Fe$_{2}$Si (P$\bar{3}$m1), +1% biaxial strain in the (0001) plane | GGA-PBEsol | strain perpendicular to the (0001) plane -0.581 %
Hg3Zn2Se2Te3 (R3m) | r²SCAN | theoretical energy band gap 0.00 eV
ZrSe$_{3}$ (P2$_{1}$/m) | r²SCAN+D3(BJ) | a 5.428 angstrom | length of lattice vector b 3.759 angstrom | unit-cell parameter c 9.479 angstrom | theoretical density 5.683 g/cc | mean distance to the closest neighbouring atom 2.539 angstrom | β (conventional cell) 97.47 ° [measured: a = 5.415, b = 3.753, c = 9.473 Å (295 K, powder X-ray diffraction, on the paper's own axes)]
PbSiO$_{4}$ (Cmmm), on the lattice of SnSiO4 | HSE | theoretical E$_{g}$ (direct) 2.809 eV
AlSbSiS (P3m1) | GAM (remark: doubtful) | direction-averaged hole mass m$_{h}$ (harmonic mean) 0.237 m_0
Ti2Ge3C5 (P3m1) | PET-MAD-S 1.6 (machine-learned potential) | elastic tensor component C$_{44}$ 72.15 GPa | ν$_{VRH}$ 0.259 | isotropic aggregate V$_{P}$ 7.579 km s⁻¹ | transverse elastic wave velocity in the polycrystal 4.325 km s⁻¹ | Θ$_{D}$ (elastic) 617.9 K
KTaO3 (Pm-3m), started as Pm-3m | r²SCAN | a 3.990 angstrom | theoretical density 7.006 g/cc | mean distance to the closest neighbouring atom 2.160 angstrom | minimum pair distance r$_{min}$ around Ta sites 1.995 angstrom [measured: a = 3.989 Å (perovskite, cubic or pseudocubic cell), density = 7.022 g/cm³ (cubic perovskite, calculated from crystal structure)]
HfAgInSn (Pmmm) | PET-OMAD-S (machine-learned potential) | B$_{0}$ 93 GPa
L12 PtPd3 (Pm-3m) | r²SCAN | V/N 15.0 A^3/atom
PbSiGe$_{2}$ (C2/m), +1% uniaxial strain along [010] | GGA-PBEsol | min. optical phonon freq. at Γ (imag. as negative) 29.95 cm-1
LaHfN$_{2}$ (R$\bar{3}$m) | GGA-PBEsol | V/N 14.0 A^3/atom
Rb$_{4}$HClBr$_{2}$ (P2/m) | GGA-PBEsol | min. optical phonon freq. at Γ (imag. as negative) 34.86 cm-1 | average high-frequency dielectric constant 2.615 | polarization-averaged long-wavelength refractive index 1.617
WMoGe4 (Cmmm) | GGA-PBEsol | heat of formation -0.14 eV/atom
anticotunnite Li$_{2}$O | HSE06+BSE | binding energy of the first direct exciton 0.933 eV | lowest optically allowed excitonic transition energy 6.474 eV | refractive index at 589 nm including excitonic effects 1.810 [measured: Li2O (antifluorite (C1), Fm-3m): refractive index = 1.644 (at 589 nm)]
Sn$_{5}$Ge$_{2}$Si$_{3}$ (Imm2), -1.6% biaxial strain in the (100) plane | GGA-PBEsol | min. optical phonon freq. at Γ (imag. as negative) 25.63 cm-1
Rb$_{4}$SeTe (R$\bar{3}$m), -2.4% biaxial strain in the (11-20) plane | HSE | theoretical E$_{g}$ (direct) 2.699 eV | total energy per atom referenced to zero strain 3.982 meV per atom | average in-plane stress (tensile positive) -0.567 GPa